Computed values

Task: estimate the PET-OMAD-S (machine-learned potential) result for HfZr2TiN2 in Amm2.
Answer: volume 15 Å³ per atom

Task: estimate the MACE-MPA-0 (machine-learned potential) result for rhombohedral InAlAsSb in R3m.
Answer: volume 29 Å³ per atom

Task: estimate the r²SCAN result for niningerite (MgS).
Answer: volume 18 Å³ per atom
In experiments on it, the volume is 17.61 Å³/atom (diffraction).

Q: What does MACE-MPA-0 (machine-learned potential) give for cubic NaO₃Br in P2₁3?
A: The volume is 16 Å³ per atom.
Measurements on it find a volume of 15.09 Å³/atom (diffraction).

Task: estimate the GGA-PBEsol result for ScIn3O6 in R3.
Answer: volume 12 Å³ per atom

Q: What does PET-MAD-S 1.6+D3(BJ) (machine-learned potential) give for 3R-WS₂ in R3m?
A: The volume is 18 Å³ per atom.
In the lab, WS2 (R3m) shows a volume of 17.74 Å³/atom (diffraction).

Q: What does GGA-PBE give for InGaN2 in Pm?
A: The volume is 14 Å³ per atom.

Task: estimate the PET-OMat-S+D3(BJ) (machine-learned potential) result for tetragonal Cd₄S₂TeSe in I-42m.
Answer: volume 28 Å³ per atom

Task: estimate the PET-OMat-S+D3(BJ) (machine-learned potential) result for B1 NaF.
Answer: volume 12 Å³ per atom
In the lab, NaF (Fm-3m) shows a volume of 12.44 Å³/atom (303 K, diffraction).

Q: What does GGA-PBE give for orthorhombic HfSnSi₂O₈ in Cmm2?
A: The volume is 10 Å³ per atom.

Task: estimate the PBE+D3(BJ) result for monoclinic SnPtS₄ in P2/m.
Answer: volume 20 Å³ per atom

Task: estimate the GGA-PBE result for Sc4CN3 in Pm-3m.
Answer: volume 12 Å³ per atom

Q: What does GGA-PBE give for cubic perovskite SrFeO₃ in Pm-3m?
A: The volume is 12 Å³ per atom.

Task: estimate the PET-MAD-S 1.6 (machine-learned potential) result for Ag3AuIn4N4I4 in C2.
Answer: volume 24 Å³ per atom

Task: estimate the GGA-PBEsol result for LaYScAlO6 in I-4.
Answer: volume 11 Å³ per atom

Task: estimate the TPSS result for face-centered cubic Th.
Answer: volume 32 Å³ per atom
When Th (Fm-3m) is measured, the volume is 32.86 Å³/atom (diffraction).